First-principles data

triclinic C8H6ClN (#2) by SOGGA11 => calculated energy gap 3.76 eV
monoclinic Ir8Ni3 (#12) by optB88-vdW => calculated energy gap 0.00 eV
triclinic KPH (#1), -3% uniaxial deformation along [100] by evGW0@r2SCAN => calculated energy gap 3.74 eV
mitrofanovite Pt3Te4 by SOGGA => calculated energy gap 0.00 eV; vs experimental value: band gap 0 eV (trigonal layered mitrofanovite, metallic, no gap)
TaW7 (C2/m) by HSE06 => calculated energy gap 0.00 eV
S (Pnnm), at 3 GPa by rev-vdW-DF2 => calculated energy gap 1.37 eV; vs experimental value: S (native sulfur, Fddd) at ambient pressure: band gap 2.6 eV (approximate)
Ba2WInO6 (Fm-3m), on the lattice of Ba2WAlO6 by optPBE-vdW => calculated energy gap 0.00 eV
orthorhombic Mg2CdSnSe4 (#47) by HSE06 => calculated energy gap 0.00 eV
cubic BaMgYTaO6 (#216), lattice fixed to that of BaMgLaTaO6 by MS2 => calculated energy gap 3.28 eV
trigonal VW2Se4Te2 (#156), lattice fixed to that of TaW2Se4Te2 by HSE06 (remark: doubtful) => calculated energy gap 0.36 eV
monoclinic Hf4Zr4CN (#12) by HSE12s => calculated energy gap 0.00 eV
rhombohedral W5Al2C3 (#166), at 15 GPa by LDA => calculated energy gap 0.00 eV